Simulation summary

r²SCAN run on ZrAl [Fm-3m, No. 225], no spin finished: formation energy per atom = 0.03 eV/atom; vs expt.: ZrAl (Cmcm): formation enthalpy -106 kJ/mol, or -0.5493 eV/atom (Knudsen effusion)